Calculated properties

TaTe2 (P6_3/mmc, no. 194) was studied in LDA, where its net magnetic moment μ equals 0.00 μB/atom.

Sc2V3O8 (C2/m, no. 12) was studied in r2SCAN, where its net magnetic moment μ equals 0.00 μB/atom.

Within r2SCAN+rVV10, NbMo5 (Cmmm, no. 65) is found to have a net magnetic moment μ of 0.00 μB/atom.

ZnInAsTe (I2_12_12_1, no. 24) was studied in r2SCAN, where its net magnetic moment μ equals 0.00 μB/atom.

Within r2SCANh, SrMg3GeN4 (Cm, no. 8) is found to have a net magnetic moment μ of 0.00 μB/atom.

ZnZrNb2O8 (P2, no. 3) was studied in HSE06, where its net magnetic moment μ equals 0.00 μB/atom.

Within r2SCANh, Na2Ti3O7 (P2_1/m, no. 11) is found to have a net magnetic moment μ of 0.00 μB/atom.

MgTi4N2 (Cmcm, no. 63) was studied in r2SCAN (remark: the magnetic order is undecided), where its net magnetic moment μ equals 0.00 μB/atom.

Within r2SCAN, Na2ZnSiTe4 (I-4, no. 82) is found to have a net magnetic moment μ of 0.00 μB/atom.

ZrIn (P4/mmm, no. 123) was studied in r2SCAN+rVV10, where its net magnetic moment μ equals 0.00 μB/atom.

SmThN2 (R-3m, no. 166) was studied in r2SCAN+rVV10 (remark: 4f moments left out), where its net magnetic moment μ equals 0.00 μB/atom.

Within r2SCAN, La3BiSe6 (Cmc2_1, no. 36) is found to have a net magnetic moment μ of 0.00 μB/atom.

Rb3Ag3P2 (R-3m, no. 166) was studied in r2SCAN+rVV10, where its net magnetic moment μ equals 0.00 μB/atom.

Within r2SCAN, ZnPtF6 (R-3, no. 148) is found to have a net magnetic moment μ of 0.00 μB/atom.

Within r2SCAN+rVV10, Pb3MoO6 (C2/c, no. 15) is found to have a net magnetic moment μ of 0.00 μB/atom.

Within r2SCAN, LiHoSe2 (R-3m, no. 166) (remark: 4f moments left out) is found to have a net magnetic moment μ of 0.00 μB/atom.

Within r2SCAN, Ba2UAs3 (C2/m, no. 12) is found to have a net magnetic moment μ of 0.00 μB/atom.

LiSnCl3 (R3c) was studied in r2SCAN, where its net magnetic moment μ equals 0.00 μB/atom.

HfCoGa2 (I4mm, no. 107) was studied in r2SCAN, where its net magnetic moment μ equals 0.00 μB/atom.

Within PBE0, CaNb2O4 (Pbcm, no. 57) is found to have a net magnetic moment μ of 0.00 μB/atom.

Within r2SCAN+rVV10, Pr5CuBi3 (P63/mcm) (remark: 4f moments left out) is found to have a net magnetic moment μ of 0.09 μB/atom.

Within r2SCAN+D4, Cd(OH)Cl (P-3m1, no. 164) is found to have a net magnetic moment μ of 0.00 μB/atom.

Within HSE06, Si7C (P-43m, no. 215) is found to have a net magnetic moment μ of 0.00 μB/atom.

Within r2SCAN, PmCuOSe (P4/nmm, no. 129) (remark: 4f moments left out) is found to have a net magnetic moment μ of 0.00 μB/atom.

Within r2SCAN, Rh2Pt5 (C2/m, no. 12) is found to have a net magnetic moment μ of 0.57 μB/atom.

alpha-SnWO4 was studied in r2SCAN+rVV10, where its net magnetic moment μ equals 0.00 μB/atom.

Within r2SCAN, Sc4GaS2 (Cmcm) is found to have a net magnetic moment μ of 0.00 μB/atom.

Within r2SCAN+rVV10, LiV3O8 (P2_1/m, no. 11) is found to have a net magnetic moment μ of 0.00 μB/atom.

delafossite CuFeO2 (R-3m) was studied in r2SCAN+U+rVV10, where its net magnetic moment μ equals 0.00 μB/atom. In the lab, CuFeO2 (R-3m) shows a saturation moment per atom of 1.25 μB (delafossite, rhombohedral, powder, in a saturating field, 8 K, pulsed-field magnetization).

Within r2SCAN, Ir3Zn (P6_3/mmc, no. 194) is found to have a net magnetic moment μ of 0.00 μB/atom.

Within r2SCAN, Y2Se (Cmcm) is found to have a net magnetic moment μ of 0.00 μB/atom.

Within r2SCAN+rVV10, Y2CoSi2 (C2/m) is found to have a net magnetic moment μ of 0.26 μB/atom.